Sn4S5Se3 (Pm), 50% unlike-species pairs, Pm ordering
functional: MACE-MPA-0+D3(BJ) (machine-learned potential)
shear modulus (Hill average): 23.56 GPa
Young's modulus (Hill average): 58.25 GPa
Poisson's ratio (Hill average): 0.236

cubic InN
functional: GFN1-xTB (tight binding)
shear modulus (Hill average): 30.82 GPa
Young's modulus (Hill average): 81.62 GPa
elastic constant C11: 110.4 GPa
elastic constant C12: 60.97 GPa
elastic constant C44: 35.71 GPa
Poisson's ratio (Hill average): 0.324

Rb2Ca2Cl5Br (Cmmm)
functional: rev-vdW-DF2
shear modulus (Hill average): 14.01 GPa
Young's modulus (Hill average): 35.59 GPa
Poisson's ratio (Hill average): 0.270
longitudinal speed of sound in a polycrystal: 4.088 km/s
transverse speed of sound in a polycrystal: 2.294 km/s

SrTiO3 (R3m)
functional: DFT (PBE)
shear modulus (Hill average): 56.17 GPa
Young's modulus (Hill average): 147.3 GPa
energy relative to the Pm-3m structure: -1.32 meV/atom
Poisson's ratio (Hill average): 0.311
longitudinal speed of sound in a polycrystal: 6.438 km/s
lab value: SrTiO3 (Pm-3m): Young's modulus 285 GPa, Poisson's ratio 0.24; SrTiO3 (perovskite, Pm-3m): shear modulus 117 GPa (isotropic aggregate), longitudinal speed of sound 8.03 km/s (isotropic aggregate value)

Zn2TiGeO6 (R3)
functional: MACE-MPA-0+D3(BJ) (machine-learned potential)
shear modulus (Hill average): 51.58 GPa
Young's modulus (Hill average): 140.6 GPa
elastic constant C11: 310.6 GPa
elastic constant C12: 153.5 GPa
elastic constant C13: 98.85 GPa
elastic constant C33: 242.8 GPa

ZnCo6P4 (P-6m2)
functional: PET-OMat-S (machine-learned potential)
shear modulus (Hill average): 82.80 GPa
Young's modulus (Hill average): 218.4 GPa
elastic constant C11: 332.5 GPa
elastic constant C12: 139.7 GPa
elastic constant C13: 146.9 GPa
elastic constant C33: 281.7 GPa

Lu6ZnSnC2 (P4/mmm)
functional: PET-MAD-S 1.6 (machine-learned potential)
shear modulus (Hill average): 69.66 GPa
Young's modulus (Hill average): 168.7 GPa
elastic constant C11: 199.4 GPa
elastic constant C12: 46.74 GPa
elastic constant C13: 44.87 GPa
elastic constant C33: 203.5 GPa

Zn3Sb2S2Cl8 (C2/m)
functional: PET-MAD-S 1.6 (machine-learned potential)
shear modulus (Hill average): 13.81 GPa
Young's modulus (Hill average): 34.98 GPa
Poisson's ratio (Hill average): 0.266
longitudinal speed of sound in a polycrystal: 3.472 km/s
transverse speed of sound in a polycrystal: 1.960 km/s
elastic Debye temperature: 224.3 K

ZrTa5CN5 (P3m1)
functional: PET-MAD-S 1.6 (machine-learned potential)
shear modulus (Hill average): 178.4 GPa
Young's modulus (Hill average): 434.9 GPa
elastic constant C11: 501.0 GPa
elastic constant C12: 181.5 GPa
elastic constant C13: 94.70 GPa
elastic constant C33: 574.7 GPa

CsTlI3 (Pm-3m)
functional: SevenNet-l3i5 (machine-learned potential)
shear modulus (Hill average): 5.34 GPa
Young's modulus (Hill average): 14.12 GPa
highest zone-centre vibration of the computed cell: 73.06 cm⁻¹
Poisson's ratio (Hill average): 0.322
longitudinal speed of sound in a polycrystal: 2.051 km/s
transverse speed of sound in a polycrystal: 1.050 km/s

trigonal Se
functional: PET-MAD-S 1.6 (machine-learned potential)
shear modulus (Hill average): 4.65 GPa
Young's modulus (Hill average): 11.63 GPa
elastic constant C11: 6.43 GPa
elastic constant C12: 2.10 GPa
elastic constant C13: 6.34 GPa
elastic constant C33: 59.45 GPa
lab value: shear modulus 6.6 GPa (trigonal gray, polycrystal), Young's modulus 23.4 GPa (trigonal, isotropic value calculated from elastic data), C11 18.7 GPa (hexagonal, single crystal, 300 K), C12 7.3 GPa (trigonal, single crystal, 298 K), C13 20.2 GPa (at room temperature, on a single crystal), C33 74.1 GPa

In2GaN3 (P3m1)
functional: GFN1-xTB (tight binding)
shear modulus (Hill average): 35.17 GPa
Young's modulus (Hill average): 92.46 GPa
elastic constant C11: 130.6 GPa
elastic constant C12: 57.94 GPa
elastic constant C13: 55.66 GPa
elastic constant C33: 148.4 GPa

Hg4Te3Se (P-43m)
functional: Stillinger-Weber (force field)
shear modulus (Hill average): 15.23 GPa
Young's modulus (Hill average): 41.01 GPa
elastic constant C11: 59.55 GPa
elastic constant C12: 36.82 GPa
elastic constant C44: 18.53 GPa
Poisson's ratio (Hill average): 0.346

AlN (Fm-3m)
functional: r2SCAN meta-GGA
shear modulus (Hill average): 243.5 GPa
Young's modulus (Hill average): 565.5 GPa
elastic constant C11: 475.1 GPa
elastic constant C12: 179.7 GPa
elastic constant C44: 340.5 GPa
lab value: AlN (P63mc): shear modulus 137 GPa (ceramic, 298 K, hot-pressed); AlN (hexagonal, P63mc): Young's modulus 310 GPa

HgZn3S4 (P3m1)
functional: PET-OMat-S+D3(BJ) (machine-learned potential)
shear modulus (Hill average): 27.28 GPa
Young's modulus (Hill average): 72.39 GPa
elastic constant C11: 101.5 GPa
elastic constant C12: 52.24 GPa
elastic constant C13: 47.18 GPa
elastic constant C33: 134.8 GPa

La4Se3S (Pm-3m)
functional: r2SCAN meta-GGA
shear modulus (Hill average): 36.47 GPa
Young's modulus (Hill average): 94.25 GPa
elastic constant C11: 185.8 GPa
elastic constant C12: 20.49 GPa
elastic constant C44: 19.55 GPa

Ta2PtCu (P4/mmm)
functional: EAM (force field)
remark: doubtful: it relaxed to a cell whose proportions differ from the given one's by over 8%
shear modulus (Hill average): 38.46 GPa
Young's modulus (Hill average): 107.2 GPa
elastic constant C11: 191.4 GPa
elastic constant C12: 173.4 GPa
elastic constant C13: 150.1 GPa
elastic constant C33: 184.6 GPa

RuPtPdNi (Pmmm)
functional: PET-OMat-S (machine-learned potential)
shear modulus (Hill average): 88.64 GPa
Young's modulus (Hill average): 234.3 GPa
Poisson's ratio (Hill average): 0.322
longitudinal speed of sound in a polycrystal: 4.951 km/s
transverse speed of sound in a polycrystal: 2.539 km/s
elastic Debye temperature: 351.9 K

MnFe2Co (Immm)
functional: MACE-MPA-0 (machine-learned potential)
shear modulus (Hill average): 79.36 GPa
Young's modulus (Hill average): 201.3 GPa
Poisson's ratio (Hill average): 0.269
longitudinal speed of sound in a polycrystal: 5.578 km/s
transverse speed of sound in a polycrystal: 3.138 km/s
elastic Debye temperature: 458.9 K

rock salt PbTe
functional: DFT-LDA
shear modulus (Hill average): 31.29 GPa
Young's modulus (Hill average): 77.33 GPa
elastic constant C11: 138.5 GPa
elastic constant C12: 3.92 GPa
elastic constant C44: 17.67 GPa
lab value: shear modulus 23.1 GPa, Young's modulus 58 GPa, C11 105.3 GPa (single crystal, 300 K), C12 7.64 GPa (altaite, 298 K), C44 13 GPa (302 K, ultrasonic pulse-echo)

LaYAl2O6 (Imm2)
functional: r2SCAN meta-GGA
shear modulus (Hill average): 122.7 GPa
Young's modulus (Hill average): 306.6 GPa
Poisson's ratio (Hill average): 0.249
longitudinal speed of sound in a polycrystal: 7.861 km/s
transverse speed of sound in a polycrystal: 4.545 km/s

Mg2SSe (R3m)
functional: DFT (PBEsol)
shear modulus (Hill average): 16.56 GPa
Young's modulus (Hill average): 44.98 GPa
elastic constant C11: 80.86 GPa
elastic constant C12: 41.25 GPa
elastic constant C13: 35.86 GPa

AlIn3N4 (Pm-3m)
functional: DFT-LDA
shear modulus (Hill average): 123.8 GPa
Young's modulus (Hill average): 308.9 GPa
elastic constant C11: 326.9 GPa
elastic constant C12: 142.2 GPa
elastic constant C44: 150.7 GPa

YInN2 (Cmmm)
functional: PET-OMat-S (machine-learned potential)
shear modulus (Hill average): 83.85 GPa
Young's modulus (Hill average): 212.1 GPa
Poisson's ratio (Hill average): 0.265
longitudinal speed of sound in a polycrystal: 6.161 km/s
transverse speed of sound in a polycrystal: 3.483 km/s
elastic Debye temperature: 479.5 K